## orthorhombic InGaAlP₃ in Imm2, No. 44
HSE06@PBE results
calculated minimum direct band gap: 2.268 eV

## tetragonal SrPbZr₂O₆ in I4̄2m, No. 121
LDA results
calculated minimum direct band gap: 3.294 eV

## hexagonal MgZn₂O₃ in P6₃mc, No. 186, at p = 3 GPa
r²SCAN results
calculated minimum direct band gap: 1.915 eV
measured: MgZn2O3 (alloy, P63mc): band gap 3.99 eV (film, optical transmission)

## tetragonal Cd₂SSe in P4̄m2, No. 115
r²SCAN results
calculated minimum direct band gap: 1.218 eV